{"formula": "TiPtGe", "sg": "P-62m", "xc": "r2SCAN", "N(E) within ~0.2 eV of E_F [states/eV per atom]": 0.511}
{"formula": "Ba3PbSn2O9", "sg": "P-3m1", "xc": "SevenNet-0 (machine-learned potential)", "lowest optical phonon frequency at Γ (imaginary shown as negative) [cm-1]": 59.61}
{"formula": "B2NP", "sg": "R3m", "case": "+1.5% biaxial strain in the (0001) plane, other dimensions held", "xc": "r2SCAN", "remark": "without LO-TO splitting", "highest-frequency Γ mode without LO–TO splitting [cm-1]": 1088}
{"formula": "P2S3 (diphosphorus trisulfide)", "sg": "Pmn21", "xc": "HSE06+D3(BJ)", "remark": "without LO-TO splitting", "highest-frequency Γ mode without LO–TO splitting [cm-1]": 533}
{"formula": "LaCu2Ge2", "sg": "I4/mmm", "xc": "HISS", "V/N [A^3/atom]": 18.1}
{"formula": "chalcopyrite AgTlSe2", "xc": "r2SCAN", "V/N [A^3/atom]": 29.3, "expt.": "AgTlSe2 (P-31m): volume = 28.01 Å³/atom (diffraction)"}
{"formula": "LiIrSSe", "sg": "R3m", "xc": "PBE0", "calculated band gap E_g [eV]": 2.51}
{"formula": "ZnPbF6", "sg": "R-3", "case": "+1% uniaxial strain along [1-100]", "xc": "r2SCAN", "lowest optical phonon frequency at Γ (imaginary shown as negative) [cm-1]": 117.9}